DFT results

cadmium lead bromide (CdPb₂Br₆) (space group R3̄m) was studied in LDA (remark: doubtful: it includes the strain energy of another functional's geometry), where its formation energy equals -1.11 eV/atom. HfRhP (space group Pnma) (+3% biaxial strain in the (001) plane, other dimensions held) was studied in GGA-PBEsol, where its energy relative to the unstrained cell equals 38.82 meV/atom and its mean in-plane stress, positive in tension equals 13.09 GPa. Within LDA, intermetallic Ce₄Pt₃Au (space group Pmm2) is found to have a volume of 22.5 Å³/atom. As measured, SrS (phase not stated) at ambient pressure has a smallest direct gap of 4.83 eV (2 K, at X). Within v2-sregTM, strontium sulfide (SrS) (space group Pm3̄m) (at 4.5 GPa) is found to have a calculated smallest direct gap of 1.991 eV. Within HSE06, Ag2Al2S2TeSe (space group P1) (P1 order with 58% unlike pairs) is found to have a formation energy of -0.67 eV/atom. Within HLE17, intermetallic PuPt (space group Pm3̄m) is found to have a density of states within about 0.2 eV of the Fermi level of 3.225 states/eV per atom, a mean Fermi velocity of 0.862 10⁵ m/s, a spin polarisation near the Fermi level of 97.69 % and a largest spin moment on one atom of 5.693 μB. In the lab, C10H8Cl2F2N2Pt (P-1) at ambient pressure shows a volume of 11.95 Å³/atom (150 K, diffraction). Within PET-MAD-S 1.6+D3(BJ) (machine-learned potential), C₁₀H₈Cl₂F₂N₂Pt (space group P1̄) (at 0.5 GPa) is found to have a volume of 11.1 Å³/atom. Within HISS, intermetallic Co₆GaAl₅ (space group Cmmm) (+1% biaxial strain in the (001) plane, other dimensions held) is found to have a density of states within about 0.4 eV of the Fermi level of 0.247 states/eV per atom. In the lab, C18H4F4N4S4 (P-1) at ambient pressure shows a volume of 12.15 Å³/atom (93 K, diffraction). C₁₈H₄F₄N₄S₄ (space group P1̄) (at 1.5 GPa) was studied in rVV10, where its volume equals 11.1 Å³/atom. Within GW (G₀W₀@r²SCAN), cadmium titanium oxide (Cd₆TiO₈) (space group Fm3̄m) (at 2 GPa) is found to have a calculated band gap of 1.35 eV. As measured, unstrained B2V (AlB2 type, P6/mmm) has a = 2.998, c = 3.057 Å. As measured, unstrained B2V (hexagonal, P6/mmm) has a density of 5.1 g/cm³ (X-ray). AlB2-type B₂V (-0.8% biaxial strain in the (0001) plane) was studied in r²SCAN, where its lattice constant a equals 2.963 Å, its lattice constant c equals 3.030 Å, its density equals 5.230 g/cm³, its mean distance to the nearest neighbour equals 1.902 Å, its shortest distance from B to its first shell of neighbours equals 1.711 Å and its longest distance from B to its first shell of neighbours equals 1.711 Å. Within r²SCAN, F₆InSb (space group C2/m) (+3% uniaxial strain along [100]) is found to have a volume of 18.0 Å³/atom. Within HSE06, intermetallic TiPtAg₂ (space group P2₁/m) is found to have a calculated band gap of 0.00 eV. yttrium cobalt bismuth antimonide (Y₆CoBiSb) (space group P6̄) (+3% biaxial strain in the (10-10) plane, other dimensions held) was studied in r²SCAN, where its energy relative to the unstrained cell equals 19.21 meV/atom and its mean in-plane stress, positive in tension equals 3.509 GPa. titanium aluminum nitride (Ti₂AlN) (space group P6₃/mmc) (-0.8% uniaxial strain along [0001]) was studied in r²SCAN, where its volume equals 13.0 Å³/atom. TaSiC2 (space group P-4m2) was studied in GGA-PBEsol (remark: without LO-TO splitting), where its highest zone-center phonon frequency equals 724 cm-1. Within r²SCAN, gold silicide (Au₅Si) (space group C2/m) is found to have a calculated band gap of 0.00 eV. Li3N (space group Pm-3m) was studied in WC, where its shear modulus (Hill average) equals 24.27 GPa, its Young's modulus (Hill average) equals 60.76 GPa, its elastic constant C11 equals 108.7 GPa, its elastic constant C12 equals 6.76 GPa and its elastic constant C44 equals 14.02 GPa. intermetallic NbW₂Al (space group I4₁/amd) was studied in TM (remark: doubtful: it includes the strain energy of another functional's geometry), where its energy relative to the I4/mmm order equals -13.44 meV/atom. intermetallic HfPt₈ (space group I4/mmm) was studied in GFN1-xTB (tight binding) (remark: without LO-TO splitting), where its highest zone-center phonon frequency equals 126 cm-1. CrNi3 (space group Pmmm) was studied in MEAM (force field), where its lowest optical phonon at the zone centre (negative if imaginary) equals 136.3 cm⁻¹. PtN2O2 (space group R-3m) (+1.2% uniaxial strain along [1-100]) was studied in MACE-MPA-0+D3(BJ) (machine-learned potential) (remark: doubtful: it relaxed to a cell whose proportions differ from the given one's by over 8%), where its energy relative to the unstrained cell equals 1.098 meV/atom and its uniaxial stress, positive in tension equals 1.997 GPa. iridium silicide (Ir₃Si₂) (space group P3̄m1) was studied in MACE-MPA-0 (machine-learned potential) (remark: without LO-TO splitting), where its highest zone-center phonon frequency equals 350 cm-1. Fe5CoRh2 (space group P4/mmm) was studied in MACE-MPA-0 (machine-learned potential), where its volume equals 12.8 Å³/atom.